At the revPBE+D3 level, CdInAlO4 in R3m (-1.6% biaxial strain in the (11-20) plane) shows a computed smallest direct gap of 1.304 eV.

At the PBE level, WRuO4 in Cmmm (biaxially strained by -2% in the (010) plane) shows a V/N of 10.8 Å³/atom.

According to PBEsol, Pd6GeSi2 in P-6 (at 9 GPa) has a N(E) within ~0.2 eV of EF of 0.220 states/eV per atom.

At the optB88-vdW level, K2CuF4 in C2/m (same cell size and shape as K2AgF4) shows a magnetic moment of 0.14 μ_B/atom.

At the PET-OMAD-S (machine-learned potential) level, Sc4Mn7Al in P-3m1 (-1% [11-20] uniaxial strain) shows a V/N of 13.7 Å³/atom.

According to r2SCAN+D3(BJ), HfSSe in P3m1 (P3m1 order with 50% unlike pairs) has a unit cell dimension a of 3.683 Å, a c-axis lattice parameter of 24.14 Å, a volumetric mass density of 6.782 g cm⁻³ and an avg. NN distance rNN of 2.577 Å.

At the PBE+U level, BaAg2V2O7 in I4/mmm shows a unit cell dimension a of 3.879 Å and a c-axis lattice parameter of 20.95 Å.

According to PBEsol, Co3Sn2Se2 in R-3m has a magnetic moment of 0.12 μ_B/atom.

At the LDA level, CoAg in R-3m shows a N(E) within ~0.2 eV of EF of 1.283 states/eV per atom, an average band velocity magnitude at EF of 2.991 10⁵ m/s, a spin polarization near EF of -74.81 % and a largest local spin magnetic moment μ_spin of 1.737 μ_B.

At the r2SCAN+D3(BJ) level, SnGeS3Se in Ima2 (biaxially strained by +3% in the (001) plane) shows a computed smallest direct gap of 0.337 eV.

At the PET-OMat-S (machine-learned potential) level, hcp Rh (at 4.5 GPa) shows a V/N of 13.9 Å³/atom. In experiments on Rh (Fm-3m) at ambient pressure, the volume is 13.75 Å³/atom (diffraction).

According to optB88-vdW, Ag3SBr in Fmm2 (remark: doubtful: it includes the strain energy of another functional's geometry) has an E − E(R3) of 7.59 meV per atom.

According to PBEsol, TaNb in P4/nmm has a V/N of 17.6 Å³/atom.

At the rVV10 level, trigonal Se (biaxially strained by +1% in the (0001) plane) shows an orientationally averaged effective hole mass (harmonic average) of 0.319 m_0, an elastic strain energy of 0.501 meV per atom and a direction-averaged in-plane stress σip (positive for tension) of 0.294 GPa. When unstrained Se (trigonal, P3121) is measured, the hole mass is 1.4 m_e (density-of-states).

At the PBE level, La2RuAl8 in P4/mmm shows a V/N of 20.5 Å³/atom.

According to PBE, Co3NiSi8 in R-3m (+3% biaxial (0001) strain at constant perpendicular cell length) has a N(E) within ~0.4 eV of EF of 0.321 states/eV per atom, an elastic strain energy of 26.62 meV per atom and a direction-averaged in-plane stress σip (positive for tension) of 10.56 GPa.

At the PW91 level, NiMnV2O7 in C2 (remark: doubtful: it includes the strain energy of another functional's geometry) shows a formation energy of -1.89 eV per atom.

At the PBE+U level, KVF5 in Pmc21 shows a magnetic moment of 0.00 μ_B/atom.

At the PBE+D3(BJ) level, HfZrSe2Te2 in Pm (-2% [010] uniaxial strain) shows a V/N of 26.2 Å³/atom.

According to LDA, In2AlPAs2 in Cm (at 3 GPa) has a longest In–neighbour distance in the first coordination sphere of 2.579 Å and a volume change of -3.899 %.

At the PBE level, PdCuNiSn in F-43m (at 5 GPa) shows a N(E) within ~0.2 eV of EF of 0.501 states/eV per atom and an average band velocity magnitude at EF of 7.037 10⁵ m/s.

According to RPBE, Ni4FeRu3 in R-3m (at 2.5 GPa) has a N(E) within ~0.2 eV of EF of 1.431 states/eV per atom, a spin polarization near EF of -18.49 % and a largest local spin magnetic moment μ_spin of 2.668 μ_B.

According to revTPSS, Co4C2AsCl in P-6m2 (remark: doubtful: it includes the strain energy of another functional's geometry) has a formation energy of 0.15 eV per atom.

At the AM05 level, TaHf2N3 in P-6m2 (remark: doubtful: it includes the strain energy of another functional's geometry) shows a formation energy of -1.55 eV per atom.

According to LDA, Sn2SeCTe5 in P3m1 (on the lattice of Ge2SeCTe5) (remark: doubtful) has a N(E) within ~0.2 eV of EF of 0.229 states/eV per atom.

According to GFN1-xTB (tight binding), Ga4As3Bi in Pmm2 has a lowest zone-centre optic mode frequency (negative when imaginary) of 17.97 1/cm.

At the PBE level, RuCoPtNi in Pmmm (same cell size and shape as FeCoPtNi) shows a magnetic moment of 0.65 μ_B/atom.

According to RPBE, a sheet of SnSSe has a formation energy of -0.30 eV per atom.

At the r2SCAN level, BaCl2 in Fm-3m (same cell size and shape as SrCl2) shows an incompressibility of 62 GPa. Experiment gives unstrained BaCl2 (Pnma) a bulk modulus of 47.2 GPa.

At the PBEsol level, MnGaSe2Br in P2/m (remark: not the ground state) shows a N(E) within ~0.2 eV of EF of 0.234 states/eV per atom, a spin polarization near EF of 20.45 % and a largest local spin magnetic moment μ_spin of 4.087 μ_B.

According to PBEsol, Mo6PtAl in P-4m2 (+1.5% [100] uniaxial strain) has a N(E) within ~0.4 eV of EF of 0.748 states/eV per atom, an elastic strain energy of 4.166 meV per atom and a uniaxial stress (+ tensile, − compressive) of 6.004 GPa.

At the PBE0@PBE level, pyrochlore In2Ge2O7 shows a computed smallest direct gap of 3.821 eV. In the lab, In2Ge2O7 (C2/m) shows a band gap of 4.43 eV.